First-principles data

At the optB88-vdW level, tetragonal Ba2ZrSnN4 in I-4, #82 shows a V/N of 19.8 Å^3/atom.
According to WC, tetragonal Ti4TaCo3 in P4/mmm, #123 has a V/N of 13.7 Å^3/atom.
At the PET-OMat-S (machine-learned potential) level, karelianite (vanadium sesquioxide) (+2% biaxial strain parallel to (11-20)) (remark: doubtful: it relaxed to a cell whose proportions differ from the given one's by over 8%) shows a V/N of 10.9 Å^3/atom. When unstrained V2O3 (R-3c) is measured, the volume is 9.88 Å³/atom (diffraction).
According to DFT-PBEsol, orthorhombic Nb2MnVPt4 in Cmmm, #65 has a V/N of 14.8 Å^3/atom.
At the SG4 level, monoclinic TaPTe in C2/m, #12 shows a V/N of 19.0 Å^3/atom.
According to r2SCAN+D3(BJ), tetragonal AgCuCdSiSe4 in I-4, #82 (uniaxial strain ∥ [110]: +2.4%) has a V/N of 23.7 Å^3/atom.
At the WC level, tetragonal Rb4TlF5 in I4, #79 shows a V/N of 22.0 Å^3/atom.
At the DFT-HSE06 level, rhombohedral VPbO2 in R-3m, #166 shows a V/N of 14.4 Å^3/atom.
According to r2SCAN-L, MnP-type tungsten phosphide (-2% biaxial strain parallel to (010)) has a V/N of 14.5 Å^3/atom. Experiment gives unstrained WP (Pnma) a volume of 14.39 Å³/atom (diffraction).
At the vdW-DF-C09 level, cubic TiPdGe in F-43m, #216 (-0.75% biaxial strain parallel to (110)) shows a V/N of 17.0 Å^3/atom. In the lab, unstrained TiPdGe (P-62m) shows a volume of 15.52 Å³/atom (293 K, diffraction).
According to DFT-HSE06, tetragonal CaCuPtSi2 in I-4m2, #119 has a V/N of 16.9 Å^3/atom.
At the DFT-PBEsol level, rhombohedral MnHfF6 in R-3, #148 shows a V/N of 17.1 Å^3/atom.